CuLa₃Se₇Sn in P6₃, under uniaxial strain of -1.5% in the [112̄0] direction by PBEsol => lowest optical phonon at the zone centre (negative if imaginary) 39.63 cm⁻¹
YScV2O8 in I-4 by MS-PBEl => volume 11.4 Å³ per atom
Co5Pd in P-3m1, at 5 GPa by MVS => density of states within about 0.2 eV of the Fermi level 0.967 states/eV per atom, spin polarisation near the Fermi level -73.71 %, largest spin moment on one atom 1.954 μB
BiBr₃Sr₃ in Pm3̄m by PET-OMAD-S+D3(BJ) (machine-learned potential) => shear modulus (Hill average) 17.74 GPa, Young's modulus (Hill average) 44.48 GPa, elastic constant C11 79.01 GPa, elastic constant C12 5.65 GPa, elastic constant C44 10.40 GPa, Poisson's ratio (Hill average) 0.254
C₃Si₄Sn₃ in R3m, under biaxial strain of +3% in the (0001) plane, other dimensions fixed by PBEsol (remark: doubtful) => density of states within about 0.2 eV of the Fermi level 0.203 states/eV per atom, energy relative to the unstrained cell 16.71 meV/atom
CuMn₃Ni₄ in Fmm2 by r2SCAN => mean distance from Mn to its 12 nearest neighbours 2.589 Å
post-perovskite magnesium metagermanate in Cmcm by r2SCAN+D3(BJ) => volume 9.0 Å³ per atom [measured: MgGeO3 (C2/c): volume 10.88 Å³/atom (293 K, diffraction)]
β-cristobalite silica in I4̄2d, -0.8% (001) biaxial strain by r2SCANh => volume 14.8 Å³ per atom [measured: unstrained SiO2 (P3121): volume 12.58 Å³/atom (diffraction)]
magnesium silicide in Fm3̄m, under uniaxial strain of -1.2% in the [001] direction by LDA (remark: without LO-TO splitting) => highest zone-center phonon frequency 297 cm⁻¹ [measured: unstrained Mg2Si (Fm-3m): highest zone-centre phonon 266.9 cm⁻¹ (300 K, infrared-active TO mode)]
Sc3Ru2Ir in P4/mmm by PBEsol => formation energy -0.68 eV per atom
V4Mo in R-3m, at 12 GPa by PET-OMAD-S (machine-learned potential) (remark: without LO-TO splitting) => highest zone-center phonon frequency 285 cm⁻¹
IrNb₂Pt₅ in I4/mmm, under uniaxial strain of -2% in the [100] direction by LDA => density of states within about 0.2 eV of the Fermi level 0.967 states/eV per atom
LiS₂Y in I4̄2d by r2SCAN+rVV10 (remark: doubtful) => hole mass (harmonic mean over directions) 2.167 m_e
TiSi2-type Al₂Ru, +0.5% (100) biaxial strain by HSE06 => calculated band gap 0.55 eV [measured: unstrained Al2Ru (Fddd): band gap 0.3 eV (polycrystal, 95% dense, Arrhenius fit of resistivity above 500 K)]
Fr2BaSrF6 in Fm-3m, -1% biaxial strain in the (111) plane by PET-MAD-S 1.6 (machine-learned potential) => volume 24.1 Å³ per atom
PdZn₃ in I4/mmm by optB86b-vdW => density of states within about 0.2 eV of the Fermi level 0.211 states/eV per atom, mean Fermi velocity 10.29 10⁵ m/s
SSe₇Sn₄ in R3m by rVV10 => bulk modulus 31 GPa
InNb₂O₈Sc in P2 by r2SCAN => density 5.502 g/cm³, mean distance to the nearest neighbour 1.948 Å, lattice constant a 4.849 Å, lattice constant b 5.749 Å, lattice constant c 5.128 Å, β of the conventional cell 91.05 °
strontium orthostannate in Cmce, -2% (100) biaxial strain by PBEsol => lowest optical phonon at the zone centre (negative if imaginary) -48.74 cm⁻¹
NaRb₅S₂Te in P4/mmm by SevenNet-l3i5 (machine-learned potential) => formation energy -0.96 eV per atom
Br₃GaRb in C2/m by LDA (remark: doubtful: it includes the strain energy of another functional's geometry) => formation energy -1.44 eV per atom
KNa₂SSbSe₃ in Cm by r2SCAN => volume 28.2 Å³ per atom
Cl₆MnPt in R3̄ by TASK => net magnetic moment 0.00 μB per atom
WNi6Zn in P4/mmm, -1% biaxial strain in the (001) plane by PET-OMat-S (machine-learned potential) => energy relative to the unstrained cell 1.996 meV/atom, mean in-plane stress, positive in tension -2.826 GPa
Ge3Se4O2 in P1, +2.4% biaxial strain in the (010) plane by PBEsol => volume 23.2 Å³ per atom
B₂GaO₆Sr in R3̄ by PBEsol (remark: without LO-TO splitting) => highest zone-center phonon frequency 1223 cm⁻¹
As₃SSc₃Y in Amm2 by r2SCAN+rVV10 (remark: doubtful: it includes the strain energy of another functional's geometry) => formation energy -1.84 eV per atom
Bi₄GaIn₃ in P4̄m2 by LDA => density of states within about 0.2 eV of the Fermi level 0.152 states/eV per atom
orthorhombic cesium lead bromide by PBEsol => lowest optical phonon at the zone centre (negative if imaginary) 18.69 cm⁻¹, mean electronic relative permittivity 4.087, long-wavelength refractive index (mean over directions) 2.022
In₂NiZr₆ in P6̄2m by OFR2 => density of states within about 0.2 eV of the Fermi level 1.276 states/eV per atom
CsIrSe2 in P63/mmc by PBEsol => volume 24.5 Å³ per atom
phosphorus mononitride in C2/m by r2SCAN+D3(BJ) => calculated smallest direct gap 2.260 eV